First-principles data

| Formula | Symmetry | Theory | V/N [Å3/atom] | expt. |
|---|---|---|---|---|
| CeCo2P2 | I4/mmm | r²SCAN | 14 | - |
| Rb<sub>3</sub>Mo<sub>2</sub>Br<sub>9</sub> | R3m | r2SCAN+rVV10 | 31 | Rb3Mo2Br9 (P63/mmc): volume = 31.38 Å³/atom (diffraction) |
| Sr<sub>2</sub>MnIF<sub>5</sub> | C2/m | r²SCAN | 18 | - |
| KRuIrO<sub>6</sub> | P312 | r²SCAN | 15 | - |
| LiNi2FeO4 | Imma | r2SCAN+U | 9 | - |
| BaFeAs<sub>2</sub> | Imm2 | r²SCAN | 25 | - |
| Cd3Te4 | R-3m | r2SCAN+rVV10 | 35 | - |
| Si(CN<sub>2</sub>)<sub>2</sub> | P-4n2 | GGA-PBE | 20 | - |
| TlAgF<sub>3</sub> | I4/mcm | r²SCAN | 16 | - |
| Na<sub>3</sub>NbSe<sub>4</sub> | Cmc2<sub>1</sub> | GGA-PBE | 27 | - |
| LiAgMnTe<sub>2</sub> | Fdd2 | r2SCANh | 28 | - |
| CsKAuSn | I-42m | r²SCAN | 48 | - |
| BiTeI | P3m1 | r²SCAN | 41 | - |
| MgCoMnF<sub>6</sub> | Cmmm | r2SCAN+U | 12 | - |
| IrBe2 | P63/mmc | GGA-PBE | 10 | - |
| Li9Np2N8 | I4/mmm | r²SCAN | 12 | - |
| AgInI<sub>2</sub> | I4/mcm | HSE | 34 | - |
| Hg<sub>2</sub>SiO<sub>4</sub> | Fddd | HSE | 15 | - |
| K<sub>2</sub>IrBr<sub>6</sub> | I4/m | r2SCAN+rVV10 | 29 | - |
| NiBe<sub>7</sub>B<sub>2</sub> | I4/mmm | r²SCAN | 8 | - |
| Nd2Co2SiC | Immm | GGA-PBE | 18 | volume = 17.99 Å³/atom (296 K, diffraction) |
| AcMn2GeN | Cmcm | r²SCAN | 18 | - |
| HfB | Pbam | GGA-PBE | 13 | - |
| vacancy-ordered double perovskite Cs2PtBr6 | Fm-3m | r²SCAN | 35 | - |